C2ZnN2Se2 (space group No. 14) / r²SCAN+D3(BJ) / average volume per atom 19 Å^3/atom
AlSiSbN4 (space group No. 146) / DFT-HSE06 / average volume per atom 17 Å^3/atom
Co2Ga2Se5 (space group P-3m1), at 1.5 GPa / PBEsol+DMFT / computed Eg 0.0 eV
Ni12AlSi3 (space group No. 123) / DFT-PBEsol / elastic stiffness constant C33 333.2 GPa / elastic stiffness constant C44 146.5 GPa / VRH Poisson's ratio 0.289 / longitudinal wave speed cL in a polycrystal 6.877 km/s / transverse sound velocity vt of the polycrystalline aggregate 3.744 km/s / θD from the mean sound velocity 567.9 K
UO3 (space group No. 19) / rMS-RPBEl / computed minimum direct energy gap 2.188 eV; vs expt.: UO3 (P21): band gap = 2.17 eV (experimental value quoted from Idriss)
Nb4HgAlC2 (space group P-6m2) / DFT-PBEsol / formation energy -0.5 eV atom⁻¹
Pb5SnZnSe7 (space group R3m), -1% uniaxial strain along [0001] / DFT-r2SCAN / average volume per atom 28 Å^3/atom
Cd2Sn2HgTe5 (space group No. 2) / DFT-r2SCAN / average volume per atom 30 Å^3/atom